Computed values

HoOF (holmium oxyfluoride) [R-3m]; PBEsol; largest single-site spin moment (m_max): 3.863 Bohr magnetons
MgZnAg4Si2S8 [Amm2]; SOGGA11 (remark: doubtful: it includes the strain energy of another functional's geometry); heat of formation: -0.4 eV/atom
sodium gallium telluride NaGaTe2 [P-4m2]; MACE-MPA-0 (machine-learned potential); volume per atom: 36 A^3/atom
Cd5PbS5Te [P3m1]; HSE06; volume per atom: 29 A^3/atom
Pd-Mn compound Pd8Mn [I4/mmm], ISPIN = 1; PBEsol; N(E) within ~0.4 eV of EF: 1.770 states/eV per atom; energy difference ΔE with respect to the ferromagnetically initialised state: 1427 meV per Mn atom
cadmium zirconium nitride CdZrN2 [P3m1]; r2SCAN; bulk modulus B: 175 GPa
BaAs2H8 [C2/m]; PET-MAD-S 1.6+D3(BJ) (machine-learned potential) (remark: doubtful: it relaxed to a cell whose proportions differ from the given one's by over 8%); heat of formation: 0.0 eV/atom
Ir-Co-Al compound IrCoAl2 [P4/mmm], +3% biaxial strain parallel to (001), zero out-of-plane strain; r2SCAN; mean distance to the closest neighbouring atom: 2.557 Å; minimum distance from Co to its nearest neighbors: 2.534 Å; largest Co–ligand distance in the first coordination shell: 2.534 Å
Mg-Ag-Sn compound MgAg2Sn [P4/mmm]; r2SCAN; heat of formation: -0.1 eV/atom
purple plague (AuAl2) [Fm-3m], +1% [110] uniaxial strain; r2SCAN; theoretical density: 7.673 g/cm3; mean distance to the closest neighbouring atom: 2.600 Å; minimum distance from Al to its nearest neighbors: 2.600 Å; largest Al–ligand distance in the first coordination shell: 2.606 Å; average transverse strain: -0.344 % [experiment: unstrained AuAl2 (C1, Fm-3m): density 7.5 g/cm³]
yttrium zinc manganese oxide Y2ZnMnO6 [C2/m], in the ferromagnetic phase; PBEsol; magnetization M: 0.3 Bohr magnetons per atom
calcium iron silicide CaFeSi2 [Cmcm]; PBEsol; magnetization M: 0.0 Bohr magnetons per atom
Lu-Ni-Ga-Zn compound Lu3NiGa2Zn3 [P-62m]; r2SCAN; volume per atom: 18 A^3/atom
cesium lutetium scandium selenide Cs2LuScSe4 [R-3m]; r2SCAN; volume per atom: 30 A^3/atom
copper hafnium fluoride CuHfF6 [R-3]; vdW-DF-cx; N(E) within ~0.2 eV of EF: 0.511 states/eV per atom; spin polarization near the Fermi level: -100 %; largest single-site spin moment (m_max): 0.749 Bohr magnetons
titanium oxide TiO3 [Cmcm]; MACE-MPA-0 (machine-learned potential) (remark: doubtful: it includes the strain energy of another functional's geometry); heat of formation: -2.2 eV/atom
moissanite-6H (silicon carbide), +5.4% [11-20]/[1-100] shear strain; optB88-vdW; theoretical bandgap energy: 1.7 eV [experiment: unstrained SiC (α (mainly 6H), P63mc): band gap 2.86 eV (298 K)]
Co-Pt-Ni-Al compound CoPtNi2Al4 [I4mm]; r2SCAN; N(E) within ~0.2 eV of EF: 0.586 states/eV per atom; Voigt–Reuss–Hill shear modulus: 60.61 GPa; polycrystalline Young's modulus (Hill): 164.1 GPa; second-order elastic constant C11: 312.3 GPa; second-order elastic constant C12: 76.14 GPa; second-order elastic constant C13: 175.2 GPa
hafnium nickel silicide Hf2Ni3Si4 [P-3m1], fixed Ti2Ni3Si4 cell; OFR2; N(E) within ~0.2 eV of EF: 0.422 states/eV per atom
In2Al4N3As3 [Cm]; PBEsol; heat of formation: -0.4 eV/atom
β-magnesium diphosphate; PBEsol; volume per atom: 11 A^3/atom [experiment: volume 10.69 Å³/atom (diffraction)]
ZrWCoSi2 [I-4m2], +3% biaxial strain in the (001) plane; MACE-MPA-0 (machine-learned potential); volume per atom: 16 A^3/atom
calcium magnesium lead phosphide CaMgPb2P4 [I-4]; DD-RSH-CAM; theoretical minimum direct band gap: 1.027 eV
MnAsS4 [C2/m], spins up-up-down; rev-vdW-DF2; mean distance to the closest neighbouring atom: 2.328 Å
Ag8CuSn3 [P3m1], at 2 GPa; M06-SX (remark: doubtful); N(E) within ~0.4 eV of EF: 0.206 states/eV per atom
GaNbCN [P-6m2], fixed ScNbCN cell; r2SCAN; mean distance to the closest neighbouring atom: 2.175 Å; mean distance d_avg of the 6 nearest atoms from the Ga site: 2.256 Å
beta-SrSi2 [I41/amd]; LAK (remark: doubtful: it includes the strain energy of another functional's geometry); heat of formation: -0.3 eV/atom [experiment: formation enthalpy -120.9 kJ/mol (298 K, Knudsen effusion mass spectrometry and weight loss)]
Ru-Ni compound RuNi3 [Pm-3m]; r2SCAN; theoretical density: 10.20 g/cm3; mean distance to the closest neighbouring atom: 2.517 Å; a: 3.560 Å; mean distance d_avg of the 12 nearest atoms from the Ni site: 2.517 Å
LiBa4Nb3O12 [Im-3m]; mBJ; E_onset (α = 10 μm⁻¹): 3.641 eV; optical reflectivity at a wavelength of 589 nm: 14.72 %; index of refraction at 589 nm: 2.245; extinction coefficient k at 589 nm: 0.000; index of refraction at 193 nm: 1.442; extinction coefficient k at 193 nm: 0.746
TaNb2N3 [Immm]; LDA; N(E) within ~0.2 eV of EF: 0.467 states/eV per atom
barium aluminum lead oxide BaAl2PbO6 [P2_1/c], at 2.5 GPa; PBEsol; volume per atom: 14 A^3/atom
AlBNP [P3m1]; rVV10; theoretical bandgap energy: 0.0 eV